DFT results

Task: estimate the DFT code (PBE) result for the Σ3(112) grain boundary in niobium with segregated boron.
Answer: boundary energy -0.028 J/m², segregation energy -0.427 eV per solute, segregation energy of the least bound solute -0.427 eV and boundary expansion 0.336 Å

Task: estimate the PET-MAD, on structures that it relaxed and DFT didn't result for the B2 HfOs(110) surface (remark: on (110), with the saddle 0.77 eV below the gas).
Answer: barrier to splitting gaseous N2 by a learned potential, which relaxed the structures 0.00 eV

Q: What does PBE give for cubic BaCaPt (F-43m)?
A: The volume is 34 Å³/atom.

Task: estimate the VASP (PBEsol with hybrid band edges) result for aluminum-doped 4H-SiC with a doping concentration of 10^19.6 cm⁻³, annealed at 1200 °C after growth at 2200 °C, an anion share of 1 and a hydrogen pressure of 10^−1 bar (remark: hydrogen from H2 or its compound with the anion, whichever gives it the lower chemical potential; in holes, at the solubility limit).
Answer: log10 of the doping limit per cm³ 18.02

Q: What does r2SCAN (on a learned potential's structures, which DFT didn't relax again where its forces were small, with any size correction from that potential's own relaxations) give for normal spinel MgGa2O4 (ion: Mg, by: vacancy, directions: 1)?
A: The migration barrier for Mg by vacancies is 0.48 eV.

Task: estimate the r²SCAN result for monoclinic NaAlGe2O6 (P2_1).
Answer: calculated least direct gap 4.32 eV

Task: estimate the r2SCAN+rVV10, against HSE06's band edges result for Be_{Al} in defect chalcopyrite ZnAl2Se4.
Answer: dopant acceptor level above the valence-band top 0.79 eV and defect's deepest level, from the nearer band edge 0.79 eV

Task: estimate the a Pourbaix diagram (r2SCAN, with tabulated energies of ions and oxides) result for ReAlSi (Cmcm) (pH: 7).
Answer: driving force to decompose in water at pH 7 and 0 V 2.42 eV per atom, share of its atoms other than O and H that dissolve or leave as gas at pH 7 and 0 V 0.0 % and volume of the solids with oxygen that it turns into at pH 7 and 0 V, over its own 2.0